Crystal & Space group & System & Functional & Average volume per atom [Å³/atom] & lab value \\
\hline
MnP-type PdSi & Pnma & - & MACE-MPA-0 (machine-learned potential) & 15 & volume 14.65 Å³/atom (diffraction) \\
TiNbC & P3m1 & (1,1) superlattice & PBEsol+D3(BJ)-ATM & 13 & - \\
CoNi$_{3}$Se$_{4}$ & P$\bar{4}$3m & - & PET-OMat-S (machine-learned potential) & 19 & - \\
Cu$_{4}$Ge$_{2}$Se$_{3}$S$_{3}$ & Pmm2 & (2,2) superlattice & PET-OMAD-S (machine-learned potential) & 19 & - \\
KRbBr$_{2}$F$_{2}$ & Cmmm & (1,1) superlattice & PET-MAD-S 1.6+D3(BJ) (machine-learned potential) & 25 & - \\
CaMnO2 & Pmmm & 3 + 3 superlattice & r2SCAN & 12 & - \\
Mg$_{2}$Cd$_{2}$CoCu$_{3}$ & P4mm & (1,1) superlattice & r2SCAN & 15 & - \\
HfZrTi$_{2}$Se$_{2}$Te$_{6}$ & Pm & (1,1) superlattice & r2SCAN+D3(BJ) & 28 & - \\
Nb$_{2}$CoIrSi$_{2}$ & P$\bar{4}$m2 & (2,2) superlattice & LDA & 16 & - \\
HfTiTe4 & C2/m & - & r2SCAN+D3(BJ) & 29 & - \\
MnPd$_{2}$Pt$_{2}$Ni$_{3}$ & I4mm & (1,1) superlattice & PET-OMat-S (machine-learned potential) & 14 & - \\
Hf$_{3}$Al & Pmmn & - & PBEsol & 20 & - \\
AlN & F-43m & - & r2SCAN & 10 & AlN (P63mc): volume 10.43 Å³/atom (diffraction) \\
SrNiRuSi2 & I-4m2 & - & PBEsol & 17 & - \\
TiZrTa2Ge2 & I4mm & - & r2SCAN & 18 & - \\
ordered Hf$_{0.5}$Ti$_{0.5}$S$_{2}$ & P$\bar{3}$m1 & (3,3) superlattice & rVV10 & 21 & - \\
Ir$_{3}$SiGe & P2/c & (2,2) superlattice & PBEsol & 15 & - \\
MgAlGaSe$_{4}$ & P2 & (2,2) superlattice & PET-OMAD-S (machine-learned potential) & 25 & - \\
In$_{2}$Ga$_{2}$P$_{2}$AsSb & C2 & (1,1) superlattice & SevenNet-0 (machine-learned potential) & 26 & - \\
Cd$_{3}$MgSe$_{2}$S$_{2}$ & R3m & (4,4) superlattice & r2SCAN & 26 & - \\
TiNb & P$\bar{3}$m1 & (2,2) superlattice & MS-B86bl & 18 & - \\
CuInSeS & Pmm2 & (3,3) superlattice & r2SCAN & 23 & - \\
TiCoGe & Pnma & - & PET-OMat-S (machine-learned potential) & 14 & - \\
Fe2Pd4CuAg & P4/mmm & 1 + 1 superlattice & EAM (force field) & 14 & - \\
Ag2AlGaS4 & P2221 & 2 + 2 superlattice & PBEsol & 21 & - \\
MnFe$_{3}$ & P4/mmm & - & MACE-MPA-0 (machine-learned potential) & 11 & - \\
Nb2Te2Se & C2/m & - & r2SCAN & 24 & - \\
Tl2K2SeS & P21/c & 2 + 2 superlattice & r2SCAN & 32 & - \\
BaMg$_{2}$Sb$_{2}$ & I4/mmm & - & SG4 & 30 & BaMg2Sb2 (P-3m1): volume 31.92 Å³/atom (diffraction) \\
aluminium monotelluride & Fm$\bar{3}$m & - & r2SCAN & 25 & - \\
ScNiZn & Imma & - & PBEsol & 15 & - \\
NbAl & P4/mmm & - & r2SCAN+SOC & 17 & - \\